Simulation summary

| formula | symmetry | system | theory | remark | result | expt. |
|---|---|---|---|---|---|---|
| Hf-Zr-Ga-Sn compound HfZrGa2Sn4 | Cmme, orthorhombic | 2:2 superlattice | OFR2 | - | D(E) averaged from about 0.4 eV below to about 0.4 eV above EF 0.594 states/eV per atom | - |
| Pt2Al3 | P-3m1 | - | OFR2 | - | D(E) averaged from about 0.4 eV below to about 0.4 eV above EF 0.183 states/eV per atom | - |
| B1 C1 Ru2 | P-6m2, hexagonal | 2:2 superlattice | GGA-PBEsol | - | formation energy 0.04 eV atom⁻¹ | - |
| palladium copper antimonide Pd3Cu2Sb | Cmmm, orthorhombic | - | PET-MAD-S 1.6 (machine-learned potential) | - | mean atomic volume 14.9 A^3/atom | - |
| RhAuCd4 | P4/mmm | - | r²SCAN | - | D(E) averaged from about 0.4 eV below to about 0.4 eV above EF 0.325 states/eV per atom | - |
| Ca1 La1 Se1 Te1 | P4mm, tetragonal | 4:4 superlattice | r²SCAN | - | D(E) averaged from about 0.4 eV below to about 0.4 eV above EF 0.408 states/eV per atom | - |
| V-Pd compound V2Pd | P4/nmm, tetragonal | - | GGA-PBEsol | - | formation energy -0.19 eV atom⁻¹ | - |
| Mn1 Ni1 S1 Se1 | P-4m2, tetragonal | 4:4 superlattice | rev-vdW-DF2 | - | reflectance at 589 nm 41.14 %; real part of the complex refractive index at 589 nm 2.858; optical extinction coefficient at a wavelength of 589 nm 2.130; real part of the complex refractive index at 193 nm 1.555; optical extinction coefficient at a wavelength of 193 nm 1.409 | - |
| Hg4SeTe3 | P3m1 | - | Stillinger-Weber (force field) | - | compression modulus 44 GPa | - |
| Pu-Ga-Sn compound PuGaSn | P6/mmm, hexagonal | 1:1 superlattice | PBEsol+SOC | - | net magnetization 1.72 μB per atom | - |
| barium zinc bismuth hydride BaZnBiH | P3m1, trigonal | - | GLLB-SC | - | hole effective mass (harmonic mean over directions) 0.059 m0 | - |
| zinc silicide Zn2Si | Fm-3m, cubic | - | GGA-PBEsol | - | D(E) averaged from about 0.4 eV below to about 0.4 eV above EF 0.229 states/eV per atom; GH 24.27 GPa; polycrystalline Young's modulus (Hill) 66.37 GPa; single-crystal elastic constant C11 106.4 GPa; single-crystal elastic constant C12 72.03 GPa; single-crystal elastic constant C44 30.57 GPa | - |
| manganese (Mn) | Im-3m, cubic | - | r²SCAN | - | D(E) averaged from about 0.4 eV below to about 0.4 eV above EF 1.851 states/eV per atom | - |
| Ta-Nb-Zn-Tl compound TaNbZn4Tl2 | P4/mmm, tetragonal | 2:2 superlattice | GGA-PBEsol | - | D(E) averaged from about 0.4 eV below to about 0.4 eV above EF 0.312 states/eV per atom | - |
| Sr2AgMg | P21/m | - | r²SCAN | - | average distance from Sr to its 7 nearest neighbors 3.550 Å | - |
| cadmium mercury selenide CdHgSe2 | P-4m2, tetragonal | 2:2 superlattice | CHGNet 0.3.0 (machine-learned potential) | - | mean atomic volume 30.4 A^3/atom | - |
| PtWSe4 | R-3m | 2 + 2 superlattice | LDA | - | D(E) averaged from about 0.4 eV below to about 0.4 eV above EF 0.347 states/eV per atom | - |
| Ag2 Cd2 Cs1 Rb1 Se4 | P-4m2, tetragonal | 2:2 superlattice | HSE | - | formation energy -0.80 eV atom⁻¹ | - |
| Ba1 Ge2 Ni2 Si2 Sr1 Zn2 | P2, monoclinic | 2:2 superlattice | PET-OMat-S (machine-learned potential) | - | compression modulus 69 GPa | - |
| wurtzite magnesium sulfide | P63mc, hexagonal | - | WC | - | electron effective mass m* 0.24 m0 | - |
| ruthenium carbide (RuC) | P-6m2, hexagonal | - | GGA-PBEsol | - | formation energy 0.54 eV atom⁻¹ | - |
| Zr-Pt-Ni-Cd compound ZrPtNiCd | F-43m, cubic | - | GGA-PBEsol | - | formation energy -0.53 eV atom⁻¹ | - |
| La-Pt compound LaPt4 | I4/mmm, tetragonal | - | GGA-PBEsol | - | D(E) averaged from about 0.4 eV below to about 0.4 eV above EF 1.040 states/eV per atom | - |
| Po2Bi2S | - | sheet, two layers, turned 180°, Po over Po | PBEsol+D3 | - | conduction band minimum below the vacuum level 4.39 eV | - |
| Pd-Ag-Zn-Hg compound Pd4Ag2ZnHg | Pmma, orthorhombic | 2:2 superlattice | r²SCAN | - | ρ_calc 11.82 g cm⁻³; average nearest-neighbour interatomic distance 2.674 Å; unit cell dimension a 4.281 Å; lattice parameter b 6.937 Å; lattice parameter c 8.586 Å; average distance from Zn to its 8 nearest neighbors 2.645 Å | - |
| B2 PdCu | Pm-3m | - | r²SCAN | - | unit cell dimension a 2.979 Å; ρ_calc 10.67 g cm⁻³; average nearest-neighbour interatomic distance 2.580 Å; average distance from Cu to its 8 nearest neighbors 2.580 Å | a = 2.99 Å (CsCl type) |
| Cd2 K2 O4 Rb1 Tl1 | P4mm, tetragonal | 2:2 superlattice | r²SCAN | - | mean atomic volume 22.3 A^3/atom | - |
| TiNi2Pt2 | P2/m | 1 + 1 superlattice | GGA-PBEsol | - | net magnetization 0.13 μB per atom | - |
| Co1 In1 Ni1 Pd1 Sb1 | Pmm2, orthorhombic | 1:1 superlattice | GAM | - | D(E) averaged from about 0.4 eV below to about 0.4 eV above EF 0.749 states/eV per atom; spin polarization around the Fermi energy -22.21 %; maximum site-projected spin moment 0.866 μB | - |
| V-Pt compound VPt | P4/mmm, tetragonal | - | MACE-MPA-0 (machine-learned potential) | - | mean atomic volume 14.3 A^3/atom | volume = 14.08 Å³/atom (diffraction) |
| silver copper zirconium sulfide AgCuZrS3 | Cmcm, orthorhombic | - | GGA-PBEsol | doubtful | electron effective mass m* 0.51 m0 | - |
| vanadium iron silicide VFe2Si | F-43m, cubic | - | LDA | - | net magnetization 0.67 μB per atom | - |